Task: estimate the PET-OMAD-S (machine-learned potential) result for Al<sub>2</sub>InTi<sub>3</sub> (space group No. 123) (remark: without LO-TO splitting).
Answer: highest optical phonon frequency at Γ 315 1/cm

Task: estimate the r2SCAN result for In<sub>2</sub>PdF<sub>6</sub> (space group No. 225) (remark: without LO-TO splitting).
Answer: highest optical phonon frequency at Γ 586 1/cm

Q: What does PBEsol+D3 give for AgCa<sub>2</sub>As (space group No. 225)?
A: The lowest zone-center optical phonon frequency (negative if imaginary) is 87.92 1/cm.

Task: estimate the HSE06 result for orthorhombic LaInO3 (space group Pnma) (-1.5% uniaxial strain along [100]).
Answer: calculated band-gap energy 4.36 eV

Task: estimate the r2SCAN result for CaMgSi (calcium magnesium silicide) (space group No. 216).
Answer: lowest zone-center optical phonon frequency (negative if imaginary) 229.8 1/cm, κ<sub>l</sub>,avg (300 K) 5.957 W/m-K and lattice thermal conductivity (κ<sub>xx</sub> + κ<sub>yy</sub> + κ<sub>zz</sub>)/3 at 300 K with one isotope per element 6.063 W/m-K

Task: estimate the r2SCAN result for chalcopyrite CuGaSe2 (space group I-42d) (+1% biaxial strain in the (100) plane).
Answer: cell volume per atom 22.0 A^3/atom
In the lab, unstrained CuGaSe2 (I-42d) shows a volume of 21.76 Å³/atom (293 K, diffraction).

Q: What does HSE06 give for Al<sub>3</sub>Cu<sub>2</sub>Ag (space group No. 164)?
A: The cell volume per atom is 14.5 A^3/atom.

Task: estimate the r2SCAN result for Ga<sub>4</sub>Ag<sub>2</sub>YCa (space group No. 38).
Answer: calculated band-gap energy 0.00 eV

Q: What does PBEsol give for NbAg<sub>3</sub>SeTe<sub>3</sub> (space group No. 160)?
A: The elastic stiffness constant C<sub>44</sub> is 13.57 GPa, the Poisson's ratio ν<sub>H</sub> in the Hill approximation is 0.343, the polycrystalline P-wave velocity is 3.376 km s⁻¹, the v<sub>t</sub> (polycrystal) is 1.649 km s⁻¹ and the Θ<sub>D</sub> (elastic) is 187.2 K.

Q: What does PBEsol give for ScY<sub>4</sub> (space group No. 87) (on the lattice of La4Sc)?
A: The ρ(300 K) is 59.1 μΩ-cm.

Q: What does PET-OMAD-S+D3(BJ) (machine-learned potential) give for NaCsS (space group No. 129)?
A: The formation energy is -1.27 eV/atom.

Q: What does MACE-MPA-0 (machine-learned potential) give for Ca2LaTaO6 (space group C2/m)?
A: The bulk modulus B<sub>0</sub> is 127 GPa.